First-principles data

DFT (r2SCAN) predicts that TaVMoO8 (tantalum vanadium molybdenum oxide) (Cm) has a harmonic average of the effective mass of holes over crystal directions of 2.323 mₑ. PBE+D3(BJ) predicts that lutetium oxyiodide (P4/nmm) (-1% biaxial strain in the (001) plane) (remark: without LO-TO splitting) has a maximum zone-center phonon frequency (no LO-TO splitting) of 549 1/cm. DFT (PBEsol) gives D03 Fe3Ga (Fm-3m) a volume of 11.4 A^3/atom. As measured, Fe3Ga (Pm-3m) has a volume of 12.45 Å³/atom (diffraction). hybrid DFT (HSE06) predicts that rutile SnO2 (P42/mnm) (+1.6% uniaxial strain along [001], other dimensions held) has a theoretical smallest direct gap of 2.593 eV. Measurements on unstrained SnO2 (rutile, P42/mnm) find a band gap of 3.8 eV (powder, UV-vis-NIR diffuse reflectance).